Simulation summary

compound & space group & system & expt. & method & remark & bulk modulus [GPa] \\
\hline
B2NP & P-6m2 & - & - & DFT (LDA) & - & 98 \\
LiCrS$_2$ & #164 & - & - & CHGNet 0.3.0 (machine-learned potential) & not the ground state & 61 \\
ZnTe & F-43m & - & bulk modulus 51 GPa & DFT (r2SCAN) & - & 50 \\
Y$_3$Sc$_2$InN$_6$ & #156 & - & - & DFT-PBEsol & - & 183 \\
ZrSiC2 & R3m & - & - & SevenNet-l3i5 (machine-learned potential) & doubtful: the cell is unstable against strain in DFT & 151 \\
CaB$_6$ & #221 & lattice parameters set to LaB$_6$ values & unstrained CaB6 (Pm-3m): bulk modulus 170 GPa (powder, synchrotron XRD in a diamond anvil cell at room temperature) & DFT-PBEsol & - & 152 \\
SnSrTi$_2$O$_6$ & #225 & - & - & DFT (LDA) & - & 203 \\
R8 Ge & R-3 & - & Ge (Fd-3m): bulk modulus 76 GPa (isotropic aggregate from single-crystal data) & MACE-MPA-0 (machine-learned potential) & - & 66 \\
MoPtSi & #216 & - & - & MACE-MPA-0 (machine-learned potential) & - & 213 \\
HfMoN$_2$ & #164 & - & - & DFT-PBE & - & 288 \\
Sr$_2$FeNiO$_6$ & #123 & - & - & MACE-MPA-0 (machine-learned potential) & - & 129 \\
ordered Sn$_{0.125}$Ge$_{0.875}$ & #215 & - & - & PET-OMAD-S (machine-learned potential) & - & 59 \\
SiGe & P63/mmc & - & - & DFT-PBEsol & - & 82 \\
HfTi2Mo3N6 & P3m1 & - & - & PET-OMAD-S (machine-learned potential) & - & 301 \\
HgGaSeTe & P4/mmm & - & - & PET-OMAD-S (machine-learned potential) & - & 66 \\
Mg2Zn3O5 & I-4m2 & - & - & MACE-MPA-0+D3(BJ) (machine-learned potential) & - & 130 \\
ordered Zr$_{0.5}$Ti$_{0.5}$N & #123 & - & - & DFT (r2SCAN) & - & 272 \\
InAlO$_3$ & #155 & - & - & DFT (r2SCAN) & - & 213 \\
AuSb4 & C2/c & - & - & PET-OMAD-S (machine-learned potential) & - & 58 \\
ordered Ge$_{0.2}$Si$_{0.8}$C & #119 & lattice parameters set to PbSi$_4$C$_5$ values & - & DFT-PBEsol & - & 147 \\
wurtzite GaAs & #186 & - & GaAs (F-43m): bulk modulus 75.4 GPa (single crystal, 298 K, from single-crystal elastic constants) & DFT-PBEsol & - & 70 \\
AlBP$_2$ & #160 & - & - & DFT (LDA) & - & 111 \\
B2 TaW & - & - & - & PET-MAD-S 1.6 (machine-learned potential) & - & 187 \\
IrPd$_2$Au$_3$ & #12 & - & - & PET-OMAD-S (machine-learned potential) & - & 198 \\
Al3P2Sb & P3m1 & - & - & DFT-PBEsol & - & 71 \\
SrCa$_2$Ni$_3$O$_6$ & #65 & - & - & MACE-MPA-0 (machine-learned potential) & - & 84 \\
BeZnSeTe & #156 & - & - & optB88-vdW & - & 57 \\
Sc$_2$GaN$_3$ & #156 & lattice parameters set to In$_2$GaN$_3$ values & - & MACE-MPA-0 (machine-learned potential) & - & 93 \\
LaPb$_3$ & #221 & lattice parameters set to LaSn$_3$ values & - & DFT-PBE & - & 72 \\
BN & P-6m2 & - & BN (cubic, F-43m): bulk modulus 370 GPa & r²SCAN+rVV10 & - & 146 \\
La$_2$LuAlO$_6$ & #146 & - & - & MACE-MPA-0 (machine-learned potential) & - & 132 \\
β-NiAl & - & - & bulk modulus 166 GPa & DFT-PBE & - & 160 \\